Calculations on rhombohedral Ti$_{3}$CN (R$\bar{3}$, #148) with PET-OMat-S (machine-learned potential) yield a B$_{0}$ of 193 GPa.

Calculations on FeAsO4 (Cmcm) with MACE-MPA-0 (machine-learned potential) yield a B$_{0}$ of 84 GPa.

With PET-MAD-S 1.6 (machine-learned potential), we obtain for tetragonal TiRu$_{2}$Cu (P4/mmm, #123) a B$_{0}$ of 191 GPa.

Calculations on GaVO4 (Cmmm) with PBEsol yield a B$_{0}$ of 201 GPa.

Calculations on hexagonal Mg$_{4}$AsCl$_{5}$ (P$\bar{6}$2m, #189) with SevenNet-l3i5 (machine-learned potential) yield a B$_{0}$ of 37 GPa.

Calculations on bct C (I4/mmm, #139) with PET-OMAD-S (machine-learned potential) yield a B$_{0}$ of 395 GPa. When C (diamond, Fd-3m) is measured, the bulk modulus is 443 GPa.

Calculations on orthorhombic MgCu$_{2}$ZnO$_{4}$ (Pmmm, #47) with MACE-MPA-0 (machine-learned potential) yield a B$_{0}$ of 171 GPa.

Calculations on tetragonal MnFe$_{4}$Co$_{2}$Ni$_{3}$ (P4mm, #99) with PET-OMat-S (machine-learned potential) yield a B$_{0}$ of 145 GPa.

Calculations on InAlO3 (Cm) with SevenNet-l3i5+D3(BJ) (machine-learned potential) yield a B$_{0}$ of 113 GPa.

With PBEsol, we obtain for tetragonal ordered Mg$_{0.2}$Hg$_{0.8}$S (I$\bar{4}$m2, #119) a B$_{0}$ of 59 GPa.

Calculations on trigonal ordered Hg$_{0.5}$Zn$_{0.5}$S (P3m1, #156) with SevenNet-0 (machine-learned potential) yield a B$_{0}$ of 55 GPa.

Calculations on monoclinic In$_{6}$P$_{4}$SbAs (Cm, #8) with MACE-MPA-0+D3(BJ) (machine-learned potential) yield a B$_{0}$ of 65 GPa.